Calculations on monoclinic tetraboron carbide [Cm] with HSE06+D3 yield an a of 8.679 Å, a lattice parameter b of 5.548 Å, a cell parameter along the c axis of 4.999 Å and a β of 118.75 deg.

With HSE06, we obtain for PrPt [Pnma] an a of 7.371 Å, a lattice parameter b of 4.660 Å and a cell parameter along the c axis of 5.735 Å.

With HSE06+D3, we obtain for rhombohedral samarium metal an a of 3.593 Å and a cell parameter along the c axis of 25.802 Å. In experiments on it, a = 3.621, c = 26.249 Å (diffraction).

With r2SCAN0, we obtain for chalcopyrite copper thiogallate an a of 5.336 Å and a cell parameter along the c axis of 10.474 Å. In experiments on it, a = 5.36, c = 10.49 Å (chalcopyrite, 298 K).

Calculations on A15 Mo3Si [Pm-3n] with BEEF-vdW yield an a of 4.910 Å. When it is measured, a = 4.89 Å (cubic).

Calculations on orthorhombic CsCdAuS₂ [Cmme] with HSE06 yield an a of 6.779 Å, a lattice parameter b of 14.201 Å and a cell parameter along the c axis of 6.157 Å. In experiments on it, a = 6.583, b = 14.055, c = 6.037 Å (diffraction, on the paper's own axes).

Calculations on tetragonal Th₃Si₂ [P4/mbm] with PBEsol yield an a of 7.759 Å and a cell parameter along the c axis of 4.115 Å. Experiment gives it a = 7.841, c = 4.166 Å (tetragonal).

With revTPSS, we obtain for AlB2-type yttrium disilicide an a of 4.064 Å and a cell parameter along the c axis of 3.920 Å. In experiments on it, a = 3.85, c = 4.14 Å (diffraction).

With r2SCAN0, we obtain for monticellite (calcium magnesium orthosilicate) [Pnma] an a of 11.054 Å, a lattice parameter b of 6.334 Å and a cell parameter along the c axis of 4.788 Å. In the lab, it shows a = 11.105, b = 6.381, c = 4.821 Å (diffraction, on the paper's own axes).

Calculations on Heusler Pd₂HfGa with r²SCAN yield an a of 6.375 Å.

Calculations on tetragonal strontium dioxide [I4/mmm] with revPBE+D3 yield an a of 3.548 Å and a cell parameter along the c axis of 6.758 Å. In experiments on it, a = 3.56, c = 6.56 Å (C11 type).

With vdW-DF2, we obtain for CdI2-type manganous iodide an a of 4.281 Å and a cell parameter along the c axis of 7.018 Å. Experiment gives it a = 4.16, c = 6.82 Å (CdI2 type).

With BLYP, we obtain for rhombohedral potassium metaborate [R-3c] an a of 12.943 Å and a cell parameter along the c axis of 7.701 Å. In experiments on it, a = 12.76, c = 7.34 Å (diffraction).

With MS2, we obtain for orthorhombic Rb₄Ge(P₂Se₆)₂ [Pca2₁] an a of 14.658 Å, a lattice parameter b of 7.402 Å and a cell parameter along the c axis of 24.602 Å. In experiments on it, a = 14.188, b = 7.357, c = 24.291 Å (293 K, diffraction, on the paper's own axes).

With rVV10, we obtain for monoclinic InSb₂S₄Cl [C2/m] an a of 20.031 Å, a lattice parameter b of 3.937 Å, a cell parameter along the c axis of 11.532 Å and a β of 117.86 deg. As measured, InSb2S4Cl (C2/m) has a = 19.877, b = 3.852, c = 11.484 Å (293 K, X-ray diffraction, on the paper's own axes).

Calculations on C15 ZrMo₂ with HSEsol yield an a of 7.513 Å. As measured, it has a = 7.589 Å (C15 Laves, polycrystal, X-ray diffraction).

With r2SCAN+rVV10, we obtain for monoclinic Li₂MoO₃(TeO₃) [P2₁/c] an a of 5.355 Å, a lattice parameter b of 12.917 Å, a cell parameter along the c axis of 8.390 Å and a β of 124.57 deg.

With revTPSS, we obtain for tetragonal strontium acetylide [I4/mmm] an a of 4.097 Å and a cell parameter along the c axis of 6.811 Å. Measurements on it find a = 4.12, c = 6.72 Å (CaC2 type).

With PBEsol, we obtain for orthorhombic lanthanum gallium oxide an a of 5.503 Å, a lattice parameter b of 7.774 Å and a cell parameter along the c axis of 5.502 Å. When it is measured, a = 3.89 Å (pseudocubic, pseudocubic cell, on the paper's own axes).

With vdW-DF-cx, we obtain for orthorhombic Ga₂SnGeS₆ [Fdd2] an a of 7.177 Å, a lattice parameter b of 44.745 Å and a cell parameter along the c axis of 11.628 Å. In the lab, it shows a = 7.229, b = 45.366, c = 11.607 Å (298 K, diffraction, on the paper's own axes).

Calculations on orthorhombic calcium silicon nitride with HSE06+D3 yield an a of 5.047 Å, a lattice parameter b of 10.052 Å and a cell parameter along the c axis of 14.700 Å. In experiments on CaSiN2 (Pbca), a = 5.123, b = 10.207, c = 14.823 Å (150 K, X-ray diffraction, on the paper's own axes).

With r2SCANh, we obtain for KPb2Cl5 [P21/c] (remark: it relaxed far from the starting structure) an a of 8.856 Å, a lattice parameter b of 7.984 Å, a cell parameter along the c axis of 12.557 Å and a β of 90.04 deg.

With MS2, we obtain for ferruccite (sodium borofluoride) an a of 6.813 Å, a lattice parameter b of 6.135 Å and a cell parameter along the c axis of 6.820 Å. When NaBF4 (Cmcm) is measured, a = 6.842, b = 6.272, c = 6.795 Å (293 K, synchrotron powder XRD, on the paper's own axes).

Calculations on orthorhombic caesium tetrachlorocuprate [Pnma] with optB88-vdW yield an a of 9.721 Å, a lattice parameter b of 7.520 Å and a cell parameter along the c axis of 12.242 Å. In the lab, it shows a = 9.76, b = 7.609, c = 12.397 Å (diffraction, on the paper's own axes).